First-principles data

RbHS (P21/m), (010) surface, 10.1 Å film | HSE06 | ionization potential (IP) 5.3 eV
Se10Sn2Ti2Zr, 2D slab | r2SCAN | ionization potential (IP) 6.0 eV
rhodium bromide (RhBr3) (No. 12), 2D slab, 4 layers | r2SCAN | ionization potential (IP) 6.3 eV
zirconium disulphide (ZrS2) (No. 11), (100) face, 4.8 Å film | r2SCAN+rVV10 | ionization potential (IP) 6.2 eV [lab value: ZrS2 (P-3m1): ionisation energy = 6.9 eV (single crystal, (001) face, photoemission threshold)]
ordered AgGaS0.5Se1.5 (No. 5), (100) face, 16.3 Å film | HISS | ionization potential (IP) 7.1 eV
Sr2CdSb2 (Cmc21), (110) surface, 9.1 Å film | MS0 | ionization potential (IP) 3.2 eV
Fr2Te3Zn2 (No. 12), (010) face, 6.7 Å film | HSE06 (remark: doubtful: the cell's symmetry or starting geometry may have kept it from a lower structure) | ionization potential (IP) 4.4 eV
BiBrCa4Te2 (No. 139), (100) face, 15.7 Å film | HSE06 | ionization potential (IP) 4.3 eV